Simulation summary

| compound | symmetry | case | method | remark | result | observed |
|---|---|---|---|---|---|---|
| Cu2CdGeTe4 | I-42m | at 1.5 GPa | r2SCAN+rVV10 | - | atomic volume 27.5 A^3/atom | - |
| barium orthovanadate | R-3m | - | revPBE0 | - | theoretical band gap E_g 6.28 eV | band gap = 3.57 eV (powder, UV-vis diffuse reflectance) |
| rhombohedral BTO | - | (11-20) plane strained biaxially by -1.6% | HSE06 | - | theoretical min. direct gap 4.018 eV | unstrained BaTiO3 (tetragonal, P4mm): smallest direct gap = 3.05 eV (single crystal, 298 K, from k^2 extrapolation, optical absorption edge) |
| Ba2Ru4Ge2AsP | Amm2 | - | HSE06 | - | theoretical band gap E_g 0.00 eV | - |
| TiCo5 | P-62m | - | PET-OMat-S (machine-learned potential) | - | arithmetic mean of the Voigt and Reuss shear moduli 72.53 GPa; isotropic Young's modulus in the Voigt–Reuss–Hill (VRH) scheme 190.2 GPa; C11 264.4 GPa; C12 138.8 GPa; C13 95.18 GPa; C33 320.4 GPa | - |
| TiTaNi2Al4 | Pmm2 | -1% uniaxial strain along [001] | optPBE-vdW | - | atomic volume 14.7 A^3/atom | - |
| CdPbGeO4 | Pmc21 | - | r2SCAN | without LO-TO splitting | highest phonon wavenumber at q = 0 (without LO–TO splitting) 541 cm^-1 | - |
| Sr3La4O9 | R3 | - | HSE06 | - | atomic volume 18.6 A^3/atom | - |
| Pd3Se2 | R32 | under an applied pressure of 5 GPa | HSEsol | - | atomic volume 17.4 A^3/atom | - |
| Sc3ZrSb2 | P-4m2 | - | r2SCAN | - | atomic volume 23.2 A^3/atom | - |
| CuAgB2Se4 | P-1 | - | r2SCAN | - | atomic volume 19.9 A^3/atom | - |
| ScAuAg | I4mm | -1% uniaxial strain along [110] | HSE12s | - | theoretical band gap E_g 0.00 eV | - |
| ordered Sr0.8Ba0.2Te | I4/mmm | - | r2SCAN | - | hole effective mass (harmonic mean over directions) 0.395 m0 | - |
| calcium ferrite-type strontium indate | - | (010) plane strained biaxially by -1% | r2SCAN | - | lattice constant a 9.751 Å; lattice constant b 3.298 Å; c lattice constant 11.42 Å; calculated density 6.894 g/cm^3; ⟨d_NN⟩ 2.212 Å; d_min(In–first shell) 2.129 Å | SrIn2O4 (Pnma): a = 9.809, b = 3.265, c = 11.449 Å (diffraction, on the paper's own axes) |
| ordered Mg0.4Cd0.6Se | I-4m2 | (001) in-plane biaxial strain of +1%, no out-of-plane cell relaxation | PBEsol | - | strain energy per atom 1.785 meV/atom; average in-plane stress (σ_xx + σ_yy)/2 (tensile > 0) 1.026 GPa | - |
| ordered PtS0.5Se0.5 | P-4m2 | -3% strain along the [110] axis, no transverse cell relaxation | PET-OMAD-S (machine-learned potential) | - | strain energy per atom 6.426 meV/atom; uniaxial stress σ (positive in tension) -3.562 GPa | - |
| Sr2LuFeO6 | Fm-3m | - | HSEsol | not the ground state | net spin moment 0.30 μB/atom | - |
| CsN2 | I4/mmm | in the CsO2 lattice | MS-PBEl | - | mean density of states in a window of roughly ±0.2 eV centred on E_F 0.703 states/eV per atom; average Fermi velocity 3.548 10⁵ m/s | - |
| GaAl3N3P | Amm2 | - | AM05 | - | atomic volume 12.7 A^3/atom | - |
| Ba2CaTe3 | P-3m1 | - | r2SCAN | - | CBM effective mass 0.38 m0 | - |
| BaPtGa | P-6m2 | - | r2SCAN | - | atomic volume 26.7 A^3/atom | - |
| TaNi | P4/nmm | -0.75% biaxial strain in the (001) plane | PBEsol | without LO-TO splitting | highest phonon wavenumber at q = 0 (without LO–TO splitting) 228 cm^-1 | - |
| Ta4GaC2P | P-6m2 | - | MACE-MPA-0 (machine-learned potential) | - | arithmetic mean of the Voigt and Reuss shear moduli 125.6 GPa; isotropic Young's modulus in the Voigt–Reuss–Hill (VRH) scheme 318.0 GPa; C11 399.6 GPa; C12 140.8 GPa; C13 167.5 GPa; C33 299.3 GPa | - |
| ordered PbSe0.8Te0.2 | I4/mmm | - | PET-MAD-S 1.6 (machine-learned potential) | without LO-TO splitting | highest phonon wavenumber at q = 0 (without LO–TO splitting) 138 cm^-1 | - |
| Cs2MgI3Cl | Immm | - | PBEsol | - | bulk modulus K 16 GPa | - |
| rutile niobium dioxide | - | under an applied pressure of 2.5 GPa | PBEsol | without LO-TO splitting | highest phonon wavenumber at q = 0 (without LO–TO splitting) 679 cm^-1 | - |
| beryllium oxide | F-43m | - | HSE06 | - | theoretical band gap E_g 8.72 eV | BeO (adamantine): band gap = 10.5 eV (300 K) |
| YTaN2 | R-3m | - | r2SCAN | - | atomic volume 12.2 A^3/atom | - |
| Sc2SeS | R3m | - | HSE06 | - | mean density of states in a window of roughly ±0.2 eV centred on E_F 0.132 states/eV per atom | - |
| Co2Ni3Ag | P4/mmm | (001) plane strained biaxially by +1.5% | EAM (force field) | without LO-TO splitting | highest phonon wavenumber at q = 0 (without LO–TO splitting) 293 cm^-1 | - |
| Mo5RhAl2 | P-4m2 | - | LDA | - | mean density of states in a window of roughly ±0.2 eV centred on E_F 0.756 states/eV per atom | - |
| Ga4AlAs3N2 | C2 | under an applied pressure of 4 GPa | HSE06 | - | longest Ga bond length in the first coordination shell 2.002 Å; volume change -3.418 % | - |